Computed values

GGA-PBEsol gives the (010) face of In2Ga3N3As2 (space group #8) (3.6 Å film) a computed direct gap Eg,dir of 1.798 eV.

HSEsol gives the (100) surface of Mg2CdZn2S5 (space group I-4m2) (3.9 Å film) a computed direct gap Eg,dir of 3.648 eV.

GAM predicts that the (100) face of Ca2CdAs2 (space group #36) (8.6 Å film) has a computed direct gap Eg,dir of 0.442 eV. Experiment gives bulk Ca2CdAs2 (Cmc21) a band gap of 1.0 eV (UV/vis absorption).

r²SCAN+D3(BJ)-ATM predicts that a sheet of Li2TeCl6 (space group #162) (3 layers) has a computed direct gap Eg,dir of 3.074 eV.

rVV10 predicts that a sheet of AgInP2Se6 (space group #163) (1 layer) has a computed direct gap Eg,dir of 0.927 eV.

HISS+SOC gives the (110) face of KTlSe3 (space group #36) (18.0 Å film) a computed direct gap Eg,dir of 1.666 eV.

HISS gives the (100) face of CaWO4 (space group #141) (7.4 Å film) a computed direct gap Eg,dir of 7.062 eV.

HSE gives the (11-20) face of wurtzite MgS (space group #186) (14.1 Å film) a computed direct gap Eg,dir of 4.527 eV.

HSE12s gives the (010) surface of Ca5MgS6 (space group C2/m) (11.8 Å film) a computed direct gap Eg,dir of 3.355 eV.

GW (G₀W₀@PBEsol) gives ZB InP a computed direct gap Eg,dir of 1.118 eV. As measured, it has a band gap of 1.34 eV (cubic, 293 K).

GGA-PBEsol gives the (010) face of Cd2Hg2STe3 (space group #8) (6.7 Å film) a computed direct gap Eg,dir of 1.024 eV.

SOGGA predicts that the (11-20) face of KMg2Cd2As3 (space group #166) (8.8 Å film) has a computed direct gap Eg,dir of 0.952 eV.

HSE predicts that the (010) face of In2F3 (space group #12) (4.3 Å film) has a computed direct gap Eg,dir of 3.071 eV.

TM gives the (11-20) face of RbPtO6I (space group #149) (10.4 Å film) a computed direct gap Eg,dir of 1.074 eV.

HSE predicts that A-type Y2O3 has a computed direct gap Eg,dir of 6.080 eV. Measurements on Y2O3 (Ia-3) find a band gap of 5.6 eV (approximate value).

r²SCAN gives the (110) surface of Ge2Si3 (space group C2/c) (9.3 Å film, hydrogen-capped) a computed direct gap Eg,dir of 2.332 eV.

HSE gives a (110) film of Ca3SnSe4 (about 12 Å thick ({100} on the underlying cubic axes), with Zn for the outermost Ca) a computed direct gap Eg,dir of 0.935 eV.

GGA-PBEsol gives the (100) surface of In2Ga3P4As (space group Imm2) (8.0 Å film) a computed direct gap Eg,dir of 1.250 eV.

HSEsol gives MgZn3SSe3 (space group #156) a computed direct gap Eg,dir of 2.546 eV.

WC predicts that Ti2Pt2GaSb (space group #122) has a computed direct gap Eg,dir of 0.710 eV.

HSE predicts that the (010) surface of TlF (space group Pmmn) (13.3 Å film) has a computed direct gap Eg,dir of 4.625 eV.

PBEsol+D3(BJ) gives La2GeI2 (space group #166) a computed direct gap Eg,dir of 0.145 eV.

HISS gives the (001) face of scheelite LiYF4 (10.7 Å film) a computed direct gap Eg,dir of 10.11 eV. As measured, bulk LiYF4 (scheelite, I41/a) has a band gap of 10.3 eV (single crystal).

GGA-PBEsol predicts that orthorhombic Cd2SnO4 has a computed direct gap Eg,dir of 0.501 eV.

PBEsol+D3(BJ) predicts that the (10-10) face of Cs3F2Cl (space group #164) (15.2 Å film) has a computed direct gap Eg,dir of 4.434 eV.

r²SCAN predicts that the (010) face of Li3AlGa2O6 (space group #8) (4.6 Å film) has a computed direct gap Eg,dir of 2.965 eV.

HSE predicts that the (11-20) face of NaLiBe2As2 (space group #164) (3.8 Å film) has a computed direct gap Eg,dir of 2.375 eV.

vdW-DF3-opt2 gives the (10-10) surface of Tl2ZrF6 (space group P-3m1) (5.3 Å film) a computed direct gap Eg,dir of 5.317 eV.

HLE16 gives a sheet of AlPS4 (space group #12) (2 layers) a computed direct gap Eg,dir of 2.623 eV.

rev-vdW-DF2 predicts that In2TeSe (space group P-3m1) (remark: doubtful: the gap is so narrow that the bands may be crossed or inverted) has a computed direct gap Eg,dir of 0.042 eV.

GGA-PBEsol gives the (100) face of ZnTa2O6 (space group #44) (11.3 Å film) a computed direct gap Eg,dir of 3.556 eV. As measured, bulk ZnTa2O6 (Pbcn) has a band gap of 4.36 eV.

HISS predicts that the (100) face of Cu2GeSe3 (space group #36) (11.7 Å film) has a computed direct gap Eg,dir of 1.762 eV. In experiments on bulk Cu2GeSe3 (Imm2), the band gap is 0.8 eV.